DFT results

SmZnAsO in P4/nmm by r2SCAN meta-GGA => crystal density 7.11 g cm⁻³, energy above the convex hull of competing phases -72 meV/atom
zinc-blende BP in F-43m, start: r²SCAN by GW (G₀W₀@r²SCAN) => theoretical E_g 2.15 eV; vs experimental value: band gap 2.0 eV (zinc blende)
GaPdY in Pnma, #62 by r2SCAN meta-GGA => net magnetization 0.00 Bohr magnetons per atom
Y3HfN4 in Pm-3m by r2SCAN meta-GGA => theoretical E_g 0.00 eV
monoclinic wolframite NbScO₄ by r²SCANh => theoretical E_g 4.92 eV; vs experimental value: optical gap 4.8 eV (from a fit with excitons, not a Tauc plot, at room temperature, by diffuse reflectance, on a powder)
Ni₃Ta₂S₈ in Pbam, #55 by HSE06 hybrid DFT => theoretical direct gap E_g^dir 1.25 eV
Ga₂Cu₃Ca in Cmmm, #65 by r2SCAN meta-GGA => energy width of the hyperbolic regime 0.00 eV, chroma 8, perceptual lightness L* 81.1, CIELAB a* 2, b* 8, smallest principal plasma frequency ħω_p 5.53 eV
BiSrBaSbO₆ in R3, #146 by r2SCAN meta-GGA => ΔE_f -2.22 eV per atom